Calculated properties

DFT-HSE06 gives FeLaGe<sub>3</sub> (I4mm) ((001) biaxial strain, ε = -2.25%) a density of states within about 0.2 eV of the Fermi energy of 0.310 states/eV per atom, a ΔE vs. the undeformed cell of 12.60 meV/atom and a half-trace of the in-plane stress tensor (compression negative) of -5.083 GPa.
DFT-r2SCAN gives ZrO2 (P42/nmc) (-2% uniaxial strain along [001]) a volume per atom of 11.1 Å³ per atom. As measured, unstrained ZrO2 (P42/nmc) has a volume of 11.13 Å³/atom (diffraction).
DFT-HSE06 gives CaCd2Zn2Te5 (R3m) (+0.75% uniaxial strain along [0001]) (remark: without LO-TO splitting) a highest optical phonon frequency at Γ of 229 cm-1.
AM05+U+SOC predicts that MnCs<sub>2</sub>Cl<sub>4</sub>Br<sub>2</sub> (I4/mmm) has a directional harmonic mean hole mass ⟨1/m<sub>h</sub>*⟩⁻¹ of 1.813 m_0, a highest spin magnetic moment among all atomic sites of 3.514 μ_B and a largest magnitude of the atomic orbital moment μ<sub>L</sub> of 0.003 μ_B.
optB86b-vdW gives SnLi<sub>2</sub>O<sub>3</sub> (Cmmm) a lowest zone-center optical phonon frequency (negative if imaginary) of 229.7 cm-1.
SevenNet-0+D3(BJ) (machine-learned potential) gives Cs<sub>3</sub>F<sub>2</sub>Cl (P-3m1) a lowest zone-center optical phonon frequency (negative if imaginary) of 38.29 cm-1.
PET-OMat-S (machine-learned potential) predicts that MgHfCu2 (P4/mmm) has an isotropic shear modulus μ (Hill approximation) of 31.21 GPa, a Young's modulus (Voigt–Reuss–Hill average) of 82.33 GPa, an elastic modulus C<sub>11</sub> of 84.63 GPa, an elastic modulus C<sub>12</sub> of 61.54 GPa, an elastic modulus C<sub>13</sub> of 72.52 GPa and an elastic modulus C<sub>33</sub> of 123.0 GPa.
PET-OMAD-S (machine-learned potential) predicts that ZnPtSr<sub>2</sub> (R3m) has a volume per atom of 32.0 Å³ per atom.
SevenNet-l3i5 (machine-learned potential) gives LaBiGa2O6 (R3) a lowest zone-center optical phonon frequency (negative if imaginary) of 101.4 cm-1.
OFR2 gives AlMg<sub>3</sub>Ba<sub>2</sub> (R-3m) a density of states within about 0.2 eV of the Fermi energy of 0.836 states/eV per atom.
MS0 predicts that MoZnO<sub>4</sub> (P2<sub>1</sub>/c) (remark: doubtful: it includes the strain energy of another functional's geometry) has a ΔH<sub>f</sub> of -1.90 eV atom⁻¹. Experimentally, MoZnO4 (P-1) has a formation enthalpy of -1139.7 kJ/mol.
vdW-DF3-opt1 predicts that CoNi2Al3 (P-3m1) has a volume per atom of 11.7 Å³ per atom.
PET-OMat-S (machine-learned potential) gives PbHf<sub>2</sub> (I4/mmm) a ΔH<sub>f</sub> of -0.04 eV atom⁻¹.
r2SCAN+D3(BJ) gives TeSe2 (R-3m) (+3% biaxial strain in the (0001) plane, other dimensions held) a computed band gap of 0.00 eV.
DFT-HSE06 gives MgGaZnTa (I-4m2) an incompressibility of 108 GPa.
BLYP predicts that α-Pt<sub>2</sub>Si ((100) biaxial strain, ε = +1.2%) has a lowest zone-center optical phonon frequency (negative if imaginary) of 98.84 cm-1.
MACE-MPA-0 (machine-learned potential) predicts that TiNb2Ga (P42/mmc) has a volume per atom of 17.1 Å³ per atom.
WC predicts that SnLa<sub>4</sub>Ge<sub>3</sub> (Cm) has a computed band gap of 0.00 eV.
DFT-r2SCAN predicts that Cs<sub>6</sub>B<sub>2</sub>AsP<sub>3</sub> (P1) has a lowest zone-center optical phonon frequency (negative if imaginary) of 34.87 cm-1, an average ε<sub>∞</sub> of 4.236 and a directionally averaged long-wavelength refractive index of 2.058.
DFT-PBEsol predicts that La4Pt2CuAg5 (Fmm2) (remark: doubtful: the cell and its end members may not have kept one structure) has a mixing energy relative to La<sub>2</sub>PtCu<sub>3</sub> and La<sub>2</sub>PtAg<sub>3</sub> in the Pmm2 structure of 16.93 meV/atom.
DFT-r2SCAN gives Pb<sub>2</sub>ZnMgAs<sub>4</sub> (I-4) (under uniaxial strain of -1.2% in the [100] direction) a c-axis lattice parameter of 12.29 Å, a density of 5.994 g/cc, an average nearest-neighbour interatomic distance of 2.550 Å, a shortest bond length from Mg to its first coordination sphere of 2.605 Å, a maximum distance from Mg to its first-shell neighbors of 2.606 Å and a mean strain normal to the load axis of 0.445 %.
r2SCAN+SOC predicts that B3P2Sb (P-4m2) has a computed minimum vertical band gap of 0.225 eV.
DFT-r2SCAN gives Hg<sub>4</sub>PbSeTe<sub>4</sub> (R3m) a ΔH<sub>f</sub> of -0.20 eV atom⁻¹.
DFT-HSE06 gives Zn5InTe (P4/mmm) an incompressibility of 51 GPa.
r2SCAN+D3(BJ) gives GaAl<sub>3</sub>InCuSe<sub>8</sub> (R3m) a computed band gap of 0.39 eV.
DFT-PBEsol predicts that Ti<sub>4</sub>SeS (P-6m2) (remark: doubtful) has a phonon contribution to the basal-plane electrical resistivity at 300 K of 65.82 μΩ-cm, a phonon-induced electrical resistivity in the c direction at 300 K of 411.7 μΩ-cm, an e-ph coupling constant of 0.184 and an electron mean free path at 300 K of 4.038 nm.
DFT-HSE06 predicts that PbLu (Cmcm) (constrained to the ScPb lattice) has a density of states within about 0.2 eV of the Fermi energy of 0.375 states/eV per atom and an average Fermi velocity of 6.645 10⁵ m/s.
DFT (LDA) predicts that PbZrBa<sub>2</sub>O<sub>6</sub> (Fm-3m) has an isotropic shear modulus μ (Hill approximation) of 83.67 GPa, a Young's modulus (Voigt–Reuss–Hill average) of 212.8 GPa, a highest Γ-point phonon frequency of the simulation cell of 773.5 cm-1, a Voigt-Reuss-Hill Poisson ratio ν<sub>VRH</sub> of 0.272, a longitudinal wave velocity of the polycrystalline aggregate of 5.945 km/s and a S-wave velocity of the polycrystalline material of 3.329 km/s.
DFT-PBEsol predicts that Nb4SiGeC2 (P-6m2) has an elastic modulus C<sub>33</sub> of 299.1 GPa, an elastic modulus C<sub>44</sub> of 182.8 GPa, a Voigt-Reuss-Hill Poisson ratio ν<sub>VRH</sub> of 0.285, a longitudinal wave velocity of the polycrystalline aggregate of 6.900 km/s, a S-wave velocity of the polycrystalline material of 3.780 km/s and a Debye temperature Θ<sub>D</sub> from the average sound velocity of 522.5 K.
DFT-r2SCAN predicts that InAu2AsS4 (P1) (at 4 GPa) (remark: without LO-TO splitting) has a highest optical phonon frequency at Γ of 375 cm-1.
DFT-r2SCAN predicts that In<sub>6</sub>Zr<sub>3</sub>HfMg<sub>2</sub> (I4mm) (pressure: 1.5 GPa) has an a-axis length of 4.430 Å, a c-axis lattice parameter of 26.40 Å, a density of 7.625 g/cc, an average nearest-neighbour interatomic distance of 3.112 Å, a shortest bond length from Mg to its first coordination sphere of 3.125 Å and a maximum distance from Mg to its first-shell neighbors of 3.132 Å.
DFT-r2SCAN predicts that LaKSe<sub>2</sub> (R-3m) (remark: without LO-TO splitting) has a highest optical phonon frequency at Γ of 170 cm-1.